Computed values

When orthorhombic AlCrSb₂ (space group Imm2, orthorhombic) is calculated with HSE06+D3, the average volume per atom is 21.0 Å³/atom.
When orthorhombic CuYS₂ (space group Pnma, orthorhombic) is calculated with r2SCAN+rVV10, the average volume per atom is 20.5 Å³/atom. In experiments on it, the volume is 21.06 Å³/atom (diffraction).
We ran r2SCAN+rVV10 on cubic Ba₂Tl₂Te₃ (space group I2₁3, cubic) and found that its average volume per atom is 39.6 Å³/atom.
When monoclinic TiAc₂O₅ (space group P2₁/c, monoclinic) is calculated with r²SCAN, the average volume per atom is 16.9 Å³/atom.